Simulation summary

Q: What does RPBE give for tetragonal Sc2RuIn (space group P4/mmm) (remark: not checked against measurements)?
A: The total EPC strength λ is 0.206, the transport electron-phonon coupling constant λ_tr along a is 0.226, the transport EPC constant λ_tr (c axis) is 0.214 and the logarithmic average phonon frequency ω_log is 15.2 meV.

Q: What does r2SCAN give for h-Al2Ti (cell chosen so that a < b) (remark: not checked against measurements)?
A: The total EPC strength λ is 0.178, the transport electron-phonon coupling constant λ_tr along a is 0.198, the transport e-ph coupling strength in the b direction, λ_tr,b is 0.193, the transport EPC constant λ_tr (c axis) is 0.196 and the logarithmic average phonon frequency ω_log is 28.2 meV.

Q: What does r2SCAN + SOC give for tetragonal HfNi2Si2 (space group I4/mmm) (remark: not checked against measurements)?
A: The total EPC strength λ is 0.304, the transport electron-phonon coupling constant λ_tr along a is 0.328, the transport EPC constant λ_tr (c axis) is 0.343 and the logarithmic average phonon frequency ω_log is 19.0 meV.

Q: What does RPBE give for L12 TiIr3 (space group Pm-3m) (remark: not checked against measurements)?
A: The total EPC strength λ is 0.427, the transport EPC constant λ_tr is 0.450 and the logarithmic average phonon frequency ω_log is 16.2 meV.

Task: estimate the r2SCAN result for β-MgPd3 (space group Pm-3m) (remark: not checked against measurements).
Answer: total EPC strength λ 0.281, transport EPC constant λ_tr 0.294 and logarithmic average phonon frequency ω_log 11.7 meV

Q: What does r2SCAN give for cubic AgAuZn2 (space group Fm-3m) (remark: not checked against measurements)?
A: The total EPC strength λ is 0.454, the transport EPC constant λ_tr is 0.490 and the logarithmic average phonon frequency ω_log is 7.98 meV.

Q: What does r2SCAN + SOC give for cubic MgCu4In (space group F-43m) (remark: not checked against measurements)?
A: The total EPC strength λ is 0.371, the transport EPC constant λ_tr is 0.368 and the logarithmic average phonon frequency ω_log is 13.6 meV.

Q: What does r2SCAN give for cubic MgAg2In (space group Fm-3m) (remark: not checked against measurements; the lattice has imaginary phonons at 295 K in one or more functionals)?
A: The total EPC strength λ is 0.318, the transport EPC constant λ_tr is 0.327 and the logarithmic average phonon frequency ω_log is 7.79 meV.

Q: What does r2SCAN + SOC give for AlB2-type NbB2 (space group P6/mmm) (remark: not checked against measurements)?
A: The total EPC strength λ is 0.810, the transport electron-phonon coupling constant λ_tr along a is 0.772, the transport EPC constant λ_tr (c axis) is 0.822 and the logarithmic average phonon frequency ω_log is 29.9 meV.
In experiments on it, the electron–phonon coupling constant is 0.36 (polycrystal, by McMillan's formula, McMillan formula from calorimetric Tc and Debye temperature).

Task: estimate the r2SCAN result for cubic LiRuGa2 (space group Fm-3m) (remark: not checked against measurements).
Answer: total EPC strength λ 0.841, transport EPC constant λ_tr 0.909 and logarithmic average phonon frequency ω_log 9.41 meV

Q: What does PBEsol give for ZrP (space group Fm-3m) (remark: not checked against measurements)?
A: The total EPC strength λ is 0.652, the transport EPC constant λ_tr is 0.946 and the logarithmic average phonon frequency ω_log is 17.6 meV.

Q: What does PBEsol give for CsCl-type RhBe (remark: not checked against measurements)?
A: The total EPC strength λ is 0.360, the transport EPC constant λ_tr is 0.481 and the logarithmic average phonon frequency ω_log is 22.5 meV.

Task: estimate the r2SCAN result for half-Heusler MgPtSb (space group F-43m) (remark: not checked against measurements).
Answer: total EPC strength λ 0.402, transport EPC constant λ_tr 0.399 and logarithmic average phonon frequency ω_log 12.2 meV

Q: What does r2SCAN give for tetragonal Al3Zr (Strukturbericht D0_23) (remark: not checked against measurements)?
A: The total EPC strength λ is 0.184, the transport electron-phonon coupling constant λ_tr along a is 0.196, the transport EPC constant λ_tr (c axis) is 0.203 and the logarithmic average phonon frequency ω_log is 26.5 meV.

Task: estimate the RPBE result for cubic Cu2TiAl (space group Fm-3m) (remark: not checked against measurements).
Answer: total EPC strength λ 0.273, transport EPC constant λ_tr 0.314 and logarithmic average phonon frequency ω_log 16.0 meV

Task: estimate the RPBE result for half-Heusler MgNiSb (space group F-43m) (remark: not checked against measurements).
Answer: total EPC strength λ 0.282, transport EPC constant λ_tr 0.271 and logarithmic average phonon frequency ω_log 15.9 meV

Q: What does RPBE give for Heusler Cu2ScAl (remark: not checked against measurements)?
A: The total EPC strength λ is 0.312, the transport EPC constant λ_tr is 0.323 and the logarithmic average phonon frequency ω_log is 14.3 meV.

Q: What does PBEsol give for Heusler ScNi2Ga (remark: not checked against measurements; the phonons aren't converged)?
A: The total EPC strength λ is 0.438, the transport EPC constant λ_tr is 0.506 and the logarithmic average phonon frequency ω_log is 11.8 meV.

Task: estimate the PBEsol result for cubic TiRe (space group Pm-3m) (remark: not checked against measurements).
Answer: total EPC strength λ 0.303, transport EPC constant λ_tr 0.298 and logarithmic average phonon frequency ω_log 20.0 meV

Q: What does r2SCAN give for tetragonal CaNi2P2 (space group I4/mmm) (remark: not checked against measurements)?
A: The total EPC strength λ is 0.283, the transport electron-phonon coupling constant λ_tr along a is 0.354, the transport EPC constant λ_tr (c axis) is 0.251 and the logarithmic average phonon frequency ω_log is 22.0 meV.

Q: What does r2SCAN give for B2 PdCu (space group Pm-3m) (remark: not checked against measurements)?
A: The total EPC strength λ is 0.0996, the transport EPC constant λ_tr is 0.146 and the logarithmic average phonon frequency ω_log is 13.0 meV.

Q: What does RPBE give for D022 Al3Hf (Al3Ti-type structure) (remark: not checked against measurements)?
A: The total EPC strength λ is 0.216, the transport electron-phonon coupling constant λ_tr along a is 0.229, the transport EPC constant λ_tr (c axis) is 0.211 and the logarithmic average phonon frequency ω_log is 22.3 meV.

Task: estimate the PBEsol result for Ta2Be (space group I4/mcm) (remark: not checked against measurements).
Answer: total EPC strength λ 0.604, transport electron-phonon coupling constant λ_tr along a 0.606, transport EPC constant λ_tr (c axis) 0.625 and logarithmic average phonon frequency ω_log 14.6 meV

Task: estimate the RPBE result for D0a Cu3Al (cell chosen so that a < b) (remark: not checked against measurements).
Answer: total EPC strength λ 0.290, transport electron-phonon coupling constant λ_tr along a 0.268, transport e-ph coupling strength in the b direction, λ_tr,b 0.290, transport EPC constant λ_tr (c axis) 0.302 and logarithmic average phonon frequency ω_log 16.8 meV

Q: What does PBEsol give for tetragonal LaOs2Si2 (space group I4/mmm) (remark: not checked against measurements)?
A: The total EPC strength λ is 0.287, the transport electron-phonon coupling constant λ_tr along a is 0.298, the transport EPC constant λ_tr (c axis) is 0.304 and the logarithmic average phonon frequency ω_log is 16.9 meV.

Q: What does PBEsol give for TaPd2 (space group Immm) (remark: not checked against measurements)?
A: The total EPC strength λ is 0.419, the transport electron-phonon coupling constant λ_tr along a is 0.513, the transport e-ph coupling strength in the b direction, λ_tr,b is 0.369, the transport EPC constant λ_tr (c axis) is 0.374 and the logarithmic average phonon frequency ω_log is 12.9 meV.

Task: estimate the r2SCAN result for B2 ScAl (space group Pm-3m) (remark: not checked against measurements).
Answer: total EPC strength λ 0.179, transport EPC constant λ_tr 0.191 and logarithmic average phonon frequency ω_log 18.5 meV

Task: estimate the r2SCAN result for B19 WIr (space group Pmma) (remark: not checked against measurements).
Answer: total EPC strength λ 0.507, transport electron-phonon coupling constant λ_tr along a 0.520, transport e-ph coupling strength in the b direction, λ_tr,b 0.552, transport EPC constant λ_tr (c axis) 0.410 and logarithmic average phonon frequency ω_log 16.8 meV

Task: estimate the PBEsol result for δ-Ni5Ga3 (cell chosen so that a < b) (remark: not checked against measurements).
Answer: total EPC strength λ 0.169, transport electron-phonon coupling constant λ_tr along a 0.203, transport e-ph coupling strength in the b direction, λ_tr,b 0.197, transport EPC constant λ_tr (c axis) 0.179 and logarithmic average phonon frequency ω_log 17.9 meV

Q: What does r2SCAN + SOC give for FeSi-type RhSi (remark: not checked against measurements)?
A: The total EPC strength λ is 0.122, the transport EPC constant λ_tr is 0.121 and the logarithmic average phonon frequency ω_log is 24.1 meV.

Task: estimate the r2SCAN + SOC result for delta-Pd2Al3 (space group P-3m1) (remark: not checked against measurements).
Answer: total EPC strength λ 0.196, transport electron-phonon coupling constant λ_tr along a 0.205, transport EPC constant λ_tr (c axis) 0.184 and logarithmic average phonon frequency ω_log 21.7 meV

Task: estimate the PBEsol result for beta1-NiZn (space group P4/mmm) (remark: not checked against measurements).
Answer: total EPC strength λ 0.121, transport electron-phonon coupling constant λ_tr along a 0.134, transport EPC constant λ_tr (c axis) 0.144 and logarithmic average phonon frequency ω_log 16.9 meV